DFT results

Formula	Space group	Case	experiment	Method	Remark	Result
HfZrSn2Se8	P3m1	S substituting for Se (site 7 of 8), 1 in 32	-	HISS	-	computed max. energy gap near EF 1.395 eV; computed E_LUMO − E_HOMO 1.395 eV
BaPdI4O12	P1	fluorine-on-oxygen substitution (site 4 of 12), 4.17% F doping	undoped BaPdI4O12 (P1): band gap = 1.97 eV (UV-vis diffuse reflectance)	WC	doubtful	computed max. energy gap near EF 0.912 eV
Cd3HgZn3S7	R3m	-	-	HISS	-	computed max. energy gap near EF 2.082 eV; computed E_LUMO − E_HOMO 2.082 eV
CdAt3	C2	Br substituting for At (site 1 of 4), 1 in 24	-	HSE06	-	computed max. energy gap near EF 2.329 eV; computed E_LUMO − E_HOMO 2.329 eV
SnGe4O9	C2	-	-	HSE06	-	computed max. energy gap near EF 4.620 eV; computed E_LUMO − E_HOMO 4.620 eV
Ga4Al4AsSb7	Cm	magnesium-on-aluminum substitution (site 4 of 4), 1/12 substitution	-	AM05	-	computed max. energy gap near EF 0.345 eV; computed E_LUMO − E_HOMO 0.000 eV
wurtzite-derived zinc silicon nitride	-	boron-on-zinc substitution, 1/8 substitution	-	PBE0-1/3	-	computed max. energy gap near EF 3.676 eV; computed E_LUMO − E_HOMO 2.143 eV; net spin magnetization integrated over the cell 1 Bohr magnetons; maximum site-projected spin moment 0.086 Bohr magnetons
In3GaAl4N8	R-3m	-	-	HSE06	-	computed max. energy gap near EF 2.736 eV; computed E_LUMO − E_HOMO 2.736 eV
trirutile-type lithium hexafluorogermanate	-	-	-	vdW-DF-cx	-	computed max. energy gap near EF 6.169 eV; computed E_LUMO − E_HOMO 6.169 eV
CdZnIn4O8	C2/m	neutral O vacancy (next to 3 In and 1 Zn), 28-atom cell	-	HSE06	-	computed max. energy gap near EF 1.065 eV; computed E_LUMO − E_HOMO 1.065 eV
aluminum sulfide	I41md	neutral antisite aluminum on the sulfur sublattice (2-fold site), cell size N_atoms = 40	undoped Al2S3 (α, P61): band gap = 4.1 eV (300 K)	HSE06	-	computed max. energy gap near EF 1.689 eV; computed E_LUMO − E_HOMO 1.689 eV; net spin magnetization integrated over the cell 1 Bohr magnetons; maximum site-projected spin moment 0.276 Bohr magnetons
Rb2SrCaAs2	P-4m2	neutral strontium vacancy, cell size N_atoms = 24	-	DD-r²SCANH	-	computed max. energy gap near EF 0.883 eV; computed E_LUMO − E_HOMO 0.000 eV; net spin magnetization integrated over the cell 2 Bohr magnetons; maximum site-projected spin moment 0.347 Bohr magnetons
La2GaN3	C2/c	zinc-on-gallium substitution, 1/4 substitution	-	LC-ωPBE	doubtful: a hybrid seldom loses a moment, so this one has probably kept a false state from its start	computed max. energy gap near EF 3.587 eV; computed E_LUMO − E_HOMO 0.000 eV; net spin magnetization integrated over the cell 0.000 Bohr magnetons; maximum site-projected spin moment 0.000 Bohr magnetons
Mn3WO6	R-3	-	Mn3WO6 (Ni3TeO6-type, R3): ordered moment = 4.4 μB (for Mn, 5 K, neutron powder diffraction)	HSE06	not the ground state	computed max. energy gap near EF 2.454 eV; computed E_LUMO − E_HOMO 2.454 eV; maximum site-projected spin moment 4.329 Bohr magnetons
LiAlSi2O6	C222	-	-	DD-r²SCANH	-	computed max. energy gap near EF 9.564 eV; computed E_LUMO − E_HOMO 9.564 eV
Rb2SrSn2Se4	C2/m	phosphorus-on-selenium substitution (7-fold site), 1/12 substitution	-	HSE06	doubtful: the k-mesh, or the interpolation on it, may be too coarse	computed max. energy gap near EF 0.921 eV
RbAuI4O12	C2	neutral iodine vacancy (site 2 of 2), cell size N_atoms = 36	undoped RbAuI4O12 (C2): band gap = 2.5 eV	DD-PBE0	-	computed max. energy gap near EF 4.250 eV; computed E_LUMO − E_HOMO 4.250 eV; net spin magnetization integrated over the cell 1 Bohr magnetons
In2TiO5	Cmcm	-	-	DD-r²SCANH	-	computed max. energy gap near EF 5.079 eV; computed E_LUMO − E_HOMO 5.079 eV
SbS2	-	tellurium-on-sulfur substitution (next to 1 Sb) in a sheet, 1/20 substitution	-	r²SCAN	-	computed max. energy gap near EF 1.605 eV; computed E_LUMO − E_HOMO 1.605 eV
MgCdO2	Pmmn	neutral oxygen vacancy (next to 2 Cd and 4 Mg), cell size N_atoms = 32	-	r²SCANh	-	computed max. energy gap near EF 2.183 eV; computed E_LUMO − E_HOMO 2.183 eV
CsKCdSn	Amm2	neutral potassium vacancy, cell size N_atoms = 32	-	HSE06	-	computed max. energy gap near EF 0.283 eV; net spin magnetization integrated over the cell 1 Bohr magnetons; maximum site-projected spin moment 0.101 Bohr magnetons
InYAl2N4	P3m1	+3% biaxial strain in the (0001) plane, indexed on the ordered cell	-	r²SCANh	-	computed max. energy gap near EF 2.360 eV; computed E_LUMO − E_HOMO 2.360 eV
rhombohedral arsenic telluride	-	aluminum-on-tellurium substitution (3-fold site), 1/21 substitution	undoped As2Te3 (alpha, monoclinic, C2/m): band gap = 0.46 eV	HSE06	-	computed max. energy gap near EF 0.556 eV; computed E_LUMO − E_HOMO 0.000 eV
Pb6SnTe7	R-3	P substituting for Te (next to 5 Pb and 1 Sn), 1 in 14	-	EV93	doubtful: the cells may differ in a second way, such as a distortion that only some of them made, so their differences needn't come from the stated change	computed max. energy gap near EF 0.871 eV
MgZn6O7	Imm2	neutral zinc vacancy (site 2 of 3), cell size N_atoms = 28	-	r²SCAN+rVV10	-	computed max. energy gap near EF 1.206 eV; computed E_LUMO − E_HOMO 0.000 eV
Ga2Al3N5	I-4m2	Pb substituting for Al (site 1 of 2), 1 in 15	Al0.6Ga0.4N (alloy, wurtzite, P63mc): band gap = 4.72 eV (film, 295 K, optical transmission)	HISS	-	computed max. energy gap near EF 2.762 eV; computed E_LUMO − E_HOMO 1.311 eV; net spin magnetization integrated over the cell 1 Bohr magnetons; maximum site-projected spin moment 0.178 Bohr magnetons
CsSiTe3	Cc	bismuth-on-silicon substitution (site 1 of 2), 1/8 substitution	-	PBEsol	-	computed max. energy gap near EF 0.591 eV; computed E_LUMO − E_HOMO 0.000 eV
K2HN3C3O3	Cmcm	arsenic-on-carbon substitution (site 2 of 2), 1/6 substitution	undoped K2HN3C3O3 (Cmcm): optical gap = 4.94 eV (UV absorption cut-off edge)	B1WC	-	computed max. energy gap near EF 2.683 eV; computed E_LUMO − E_HOMO 1.754 eV; net spin magnetization integrated over the cell 1 Bohr magnetons; maximum site-projected spin moment 0.196 Bohr magnetons
rhombohedral BiAlO3	-	gold-on-aluminum substitution, 1/8 substitution	-	DD-RSH-CAM	doubtful	computed max. energy gap near EF 3.523 eV
HfZr3S6Se2	P2/m	-	-	HSE06+D3(BJ)	-	computed max. energy gap near EF 1.078 eV; computed E_LUMO − E_HOMO 1.078 eV; Voigt–Reuss–Hill shear modulus 32.17 GPa; VRH-averaged elastic modulus E 77.94 GPa; Poisson's ratio (Voigt–Reuss–Hill average) 0.211
SrTa4O11	P6322	Y substituting for Ta (site 1 of 2), 1 in 8	-	r²SCAN	-	computed max. energy gap near EF 3.505 eV; computed E_LUMO − E_HOMO 0.527 eV
K2InBiCl6	R3	neutral antisite indium on the potassium sublattice (site 1 of 2), cell size N_atoms = 30	-	HSE06	-	computed max. energy gap near EF 2.997 eV; computed E_LUMO − E_HOMO 2.997 eV